Simulation summary

According to r2SCAN meta-GGA, La5Nb3N10 [P4mm] has an E_f of -1.5 eV per atom.
According to r²SCAN+D4, H4POCl [Cm] has a mass density of 1.55 g/cc and an E_hull (compound itself excluded from the hull) of 130 meV/atom.
According to r²SCAN+rVV10, RhO(OH) [R3m] has a mass density of 6.15 g/cc, an E_hull (compound itself excluded from the hull) of 63 meV/atom and a cohesive energy Ec of 4.47 eV per atom.
According to r2SCAN meta-GGA, KNaZn2P2 [P-3m1] has a mass density of 3.21 g/cc, an E_hull (compound itself excluded from the hull) of -1 meV/atom and a cohesive energy Ec of 2.51 eV per atom.
According to r2SCAN meta-GGA, SrPbHgWO6 [R3] has a mass density of 8.72 g/cc, an E_hull (compound itself excluded from the hull) of 95 meV/atom and a cohesive energy Ec of 4.98 eV per atom.
At the r2SCAN meta-GGA level, AgAs2O6 [P3_112] shows a mass density of 5.91 g/cc, an E_hull (compound itself excluded from the hull) of -28 meV/atom and a cohesive energy Ec of 3.90 eV per atom.
At the r²SCAN+rVV10 level, NaWOF2 [Pna2_1] shows an average volume per atom of 12 Å³ per atom.
According to r²SCAN+U, Na5V2N2F10 [P-1] has an average volume per atom of 15 Å³ per atom.
At the r²SCAN+U level, Mg2VO4 [I4_1/amd] shows an average volume per atom of 10 Å³ per atom.
According to r2SCAN meta-GGA, Ac2Cu2O5 [Pbam] has a mass density of 9.13 g/cc, an E_hull (compound itself excluded from the hull) of -15 meV/atom and a cohesive energy Ec of 5.60 eV per atom.
At the HSE06 hybrid DFT level, CaCO3 [P2_12_12_1] shows a calculated smallest direct gap of 7.14 eV.
At the HSE06 hybrid DFT level, Ca2Y2BeN4 [I4/mmm] shows a calculated smallest direct gap of 1.26 eV.
According to r2SCAN meta-GGA, VMnBe4 [F-43m] has a mass density of 4.17 g/cc, an E_hull (compound itself excluded from the hull) of -102 meV/atom, a cohesive energy Ec of 4.19 eV per atom and a density of states at the Fermi energy of 0.09 per eV per atom.
At the DFT (PBE) level, Ni9As [P4/m] shows a modulus of elasticity in shear of 66 GPa and a modulus of elasticity of 178 GPa.
According to DFT (PBE), Rb4Mn3Cl12 [Cmmm] has a mass density of 2.92 g/cc, an E_hull (compound itself excluded from the hull) of -9 meV/atom and a cohesive energy Ec of 3.19 eV per atom.
According to HSE06 hybrid DFT, Sr2InTaO6 [C2/m] has a calculated energy gap of 5.8 eV. When Sr2InTaO6 (P21/c) is measured, the band gap is 3.84 eV (powder, diffuse reflectance).